Formula & Symmetry & System & experimental value & Functional & Remark & Result \\
\hline
orthorhombic ZnSnO$_3$ & Pnma & - & - & GGA-PBE & - & electron effective mass m* 0.15 mₑ \\
cubic IrInBi & F-43m & - & - & r²SCAN & - & average volume per atom 23.2 Å³ per atom \\
orthorhombic ZrTaSi$_4$ & F222 & on the lattice of TiTaSi4 & - & LDA & - & average nearest-neighbor distance 2.512 Å; average nearest-neighbor distance at the 14-coordinate Zr site 2.814 Å \\
triclinic CuFePt$_2$F$_{12}$ & P-1 & - & - & PET-OMat-S (machine-learned potential) & - & Voigt–Reuss–Hill shear modulus 18.82 GPa; Young's modulus E in the Hill approximation 46.04 GPa \\
tetragonal rutile SnO$_2$ & - & - & band gap = 3.6 eV (300 K, optical) & GW (G0W0 from PBEsol) & - & calculated bandgap energy 1.93 eV \\
tetragonal Cs$_2$AuTlI$_6$ & P4/mmm & - & - & GGA-PBEsol & doubtful: it includes the strain energy of another functional's geometry & E$_f$ -0.95 eV/atom \\
trigonal CoNi$_2$Si$_6$ & P-3m1 & - & - & PET-OMat-S (machine-learned potential) & - & E$_f$ -0.41 eV/atom \\
RuNbO4 & I-4m2 & - & - & GGA-PBEsol & - & lowest zone-centre optic mode frequency (negative when imaginary) -135.6 cm-1 \\
tetragonal Pb$_2$TiSnO$_6$ & P4mm & - & - & HSE06 & - & calculated direct band gap 3.327 eV \\
Ba3SrMn4O12 & P-3m1 & - & - & GGA-PBE & not the ground state; doubtful & calculated bandgap energy 0.56 eV \\
B2 CoSi & - & - & - & GGA-PBE & doubtful & mean magnitude of the group velocity on the Fermi surface 2.523 10⁵ m/s \\
MoVSSe3 & P3m1 & +1% biaxial strain in the (0001) plane & - & PBE+D3(BJ) & - & lattice parameter along the a axis 3.281 Å; c 12.26 Å; theoretical density 6.042 g/cm³; average nearest-neighbor distance 2.465 Å; smallest first-neighbour distance of vanadium 2.352 Å; maximum first-shell V–neighbour separation r$_{max}$ 2.503 Å \\
WMoCo6 & P-6m2 & - & - & AM05 & - & DOS within ~0.2 eV of E$_F$ 0.827 states/eV per atom; spin polarization P close to the Fermi level -3.79 %; maximum spin magnetic moment on a single atom 0.316 μB \\
cubic WO$_3$ & - & -0.8% biaxial strain in the (111) plane & unstrained WO3 (P21/c): volume = 13.24 Å³/atom (diffraction) & GGA-PBEsol & - & average volume per atom 13.7 Å³ per atom \\
monoclinic In$_2$AlN$_2$As & Pm & - & - & PET-OMat-S (machine-learned potential) & - & Voigt–Reuss–Hill shear modulus 35.29 GPa; Young's modulus E in the Hill approximation 93.07 GPa \\
Cs2RbNiF5 & P4/mbm & - & - & r²SCAN & - & net spin moment 0.22 μ_B/atom \\
tetragonal ordered BaZr$_{0.5}$Ti$_{0.5}$O$_3$ & P4/mmm & +2% biaxial strain in the (110) plane & - & r²SCAN & - & electron effective mass m* 0.72 mₑ \\
cubic Cs$_2$AgGaCl$_6$ & Fm-3m & - & - & SCAN & - & calculated direct band gap 1.205 eV \\
chalcopyrite BeGeP$_2$ & - & -1.5% uniaxial strain along [001] & - & PET-OMat-S (machine-learned potential) & - & strain energy 1.396 meV atom⁻¹; σ (uniaxial, tension positive) -1.699 GPa \\
tetragonal PdAuAg$_6$ & P4/mmm & -1% uniaxial strain along [001] & - & MS2 & - & DOS within ~0.2 eV of E$_F$ 0.234 states/eV per atom \\
monoclinic FeOCl & P2/c & +1% uniaxial strain along [100] & - & LDA & - & net spin moment 0.00 μ_B/atom \\
rhombohedral ordered InP$_{0.2}$As$_{0.4}$Sb$_{0.4}$ & R3m & at 2 GPa & - & LDA & - & calculated bandgap energy 0.00 eV \\
clinoenstatite-type MgGeO$_3$ & - & +1.5% uniaxial strain along [001] & unstrained MgGeO3 (C2/c): volume = 10.88 Å³/atom (293 K, diffraction) & rigid-ion Morse (force field) & - & average volume per atom 12.1 Å³ per atom \\
CuPt-ordered Ga2PAs & R3m & - & - & WC & without LO-TO splitting & highest phonon wavenumber at q = 0 (without LO–TO splitting) 357 cm-1 \\
trigonal SnSeTe & P3m1 & - & - & PBE+D3(BJ) & - & average volume per atom 27.1 Å³ per atom \\
NiAs-type PtBi & - & - & - & RPBE & - & DOS within ~0.2 eV of E$_F$ 0.461 states/eV per atom; mean magnitude of the group velocity on the Fermi surface 9.018 10⁵ m/s \\
hexagonal Fe$_6$GaAs & P-6m2 & spins ferromagnetic & - & SCAN & - & DOS within ~0.2 eV of E$_F$ 0.549 states/eV per atom; spin polarization P close to the Fermi level -38.61 %; maximum spin magnetic moment on a single atom 2.614 μB \\
tetragonal TiSi$_3$O$_8$ & P-4m2 & Pmm2 order & - & GGA-PBEsol & - & ΔE relative to the P-4m2 configuration 0.000 meV atom⁻¹ \\
orthorhombic HfW & Cmmm & - & - & GGA-PBEsol & - & lowest zone-centre optic mode frequency (negative when imaginary) 93.13 cm-1 \\
Ga2AlAs3 & P3m1 & - & - & PBEsol+D3(BJ) & - & Voigt–Reuss–Hill shear modulus 42.15 GPa; Young's modulus E in the Hill approximation 106.4 GPa; elastic tensor component C$_{11}$ 138.6 GPa; elastic tensor component C$_{12}$ 46.65 GPa; elastic tensor component C$_{13}$ 37.81 GPa \\
monoclinic ordered Si$_{0.375}$Ge$_{0.625}$ & Cm & - & - & GFN1-xTB (tight binding) & - & average volume per atom 23.4 Å³ per atom \\
rhombohedral ordered ScIn$_{0.5}$Al$_{0.5}$O$_3$ & R3 & - & - & LDA & - & calculated direct band gap 4.067 eV \\